Calculations on CsIrSe₂ (P3̄m1) with hybrid DFT (HSE06) yield a bulk modulus of 63 GPa.

With DFT (r2SCAN), we obtain for paramontroseite vanadium(IV) oxide (Pnma) (biaxially strained by +2.4% in the (010) plane) a volume per atom of 11.0 Å³/atom. Measurements on unstrained VO2 (Pnma) find a volume of 11.21 Å³/atom (diffraction).

With SCAN+rVV10, we obtain for In₆P₅As (P4̄m2) an electron effective mass m* of 0.06 m₀.

Calculations on SrNi2In2 (I4/mmm) with PET-OMat-S (machine-learned potential) yield an elastic stiffness coefficient c44 of 30.06 GPa, a Poisson's ratio from the Hill-averaged bulk and shear moduli of 0.328, an isotropic aggregate V_P of 3.861 km/s, a transverse wave speed c_T in a polycrystalline solid of 1.954 km/s and a θ_D from the mean sound velocity of 235.5 K.

Calculations on NbW₃Mo₆ (Amm2) with DFT (r2SCAN) yield a ΔE_f of -0.05 eV atom⁻¹.

Calculations on wurtzite gallium mononitride (under +4.5% shear between [0001] and [11̄00]) with DFT-PBEsol (remark: without LO-TO splitting) yield a highest-frequency Γ mode without LO–TO splitting of 677 cm^-1. Measurements on unstrained GaN (P63mc) find a highest zone-centre phonon of 692 cm⁻¹ (300 K, inelastic x-ray scattering).

Calculations on NiSnF₆ (R3̄) with r2SCAN+SOC yield a largest atomic spin magnetic moment of 1.790 μ_B and a largest single-atom μ_orb (magnitude) of 0.089 μ_B.

With DFT-PBEsol, we obtain for LaY₃In₄S₁₂ (Pm) an electron effective mass m* of 0.64 m₀.

With HSE03, we obtain for LiICl₂ (R3̄m) a calculated minimum direct band gap of 3.260 eV.

With vdW-DF2, we obtain for CaCu₂Zn₂ (I4/mmm) a ΔE_f of -0.29 eV atom⁻¹.

Calculations on yttrium vanadate (I4₁/amd) (under 1.5 GPa) with DFT-PBEsol yield a minimum optical phonon frequency ω_min at the Γ point (imaginary modes negative) of 76.27 cm^-1, a mean phonon thermal conductivity κ_ph at a temperature of 300 K of 8.675 W/(m·K), a lattice contribution to the thermal conductivity normal to the c axis at 300 K of 7.732 W/(m·K), a lattice thermal conductivity κ_L along c at 300 K of 10.56 W/(m·K) and a lattice thermal conductivity (κ_xx + κ_yy + κ_zz)/3 at 300 K with one isotope per element of 8.682 W/(m·K). As measured, YVO4 (I41/amd) has a thermal conductivity of 7 W/(m K) (single crystal, along a, undoped, approximate literature average). As measured, YVO4 (I41/amd) at ambient pressure has a thermal conductivity of 8.9 W/(m K) (in the basal plane, 295 K, quasi-one-dimensional flash method) and a thermal conductivity of 12.1 W/(m K) (along c, 295 K, quasi-one-dimensional flash method).

With HLE17, we obtain for Mg2BrI3 (Pm) (-1.5% uniaxial strain along [010]) a calculated electronic band gap of 4.39 eV.